Compound  Symmetry  Case  Functional  Computed energy band gap [eV]  measured
YMnAs2  P4/nmm  (100) surface, 3.9 Å film  PBE  0.00  -
orthorhombic SnSSe(110) surface  Imma, No. 74  10.6 Å film  LDA  0.49  SnSSe (alloy, P-3m1): band gap = 1.59 eV (nanostructure, diffuse reflectance)
germanium telluride  -  slab cut parallel to the (100) plane, about 12 Å thick, with Cd for the outermost Ge  PBEsol  0.00  -
cubic ordered Hf0.5Zr0.5Ru  Fm-3m, No. 225  -  r²SCAN  0.00  -
trigonal Cd2AsCl(11-20) surface  P3m1, No. 156  8.9 Å film  PBEsol  0.69  -
ordered Zr0.5Ti0.5Si  -  slab cut parallel to the (100) plane, about 7 Å thick (on the ordered crystal's own axes), with Ta for the outermost Ti  HSE06  0.00  -
GaAl2PAs2  P3m1  (11-20) surface, 4.0 Å film  SCAN  2.15  -
orthorhombic MgCdZn2O4  Amm2, No. 38  -  PBEsol  0.67  -
monoclinic Ga2Al2GeO8  C2/m, No. 12  -  HSE06@PBE  4.94  -
ordered GaTe0.5S0.5  -  2D slab  HSE03  1.47  -
monoclinic BaPbSn2S4  C2/m, No. 12  -  PBE0@PBE  1.81  -
trigonal BaCa2F6  P-3m1, No. 164  -  HSE06@PBE  8.90  -